formula, space group, experimental value, functional, volume [Å³/atom]
intermetallic Sc5Co4Cu, P4/mmm, -, SevenNet-l3i5 (machine-learned potential), 15.7
Mn4Ru8Sb3As, Pm-3m, -, MACE-MPA-0 (machine-learned potential), 14.8
PbMg2SiP4, I-4, -, PBEsol, 23.4
intermetallic MoRu4Co, P-6m2, -, r2SCAN, 13.5
barium aluminum telluride (BaAl2Te4), P4/nbm, volume 34.77 Å³/atom (diffraction), HSE06, 35.7
InAl5P2Bi4, P1, -, PBEsol, 28.5
intermetallic BaCa3Pd, P6_3/mmc, -, r2SCAN, 40.2
In4P3As, P3m1, -, HSE06, 26.4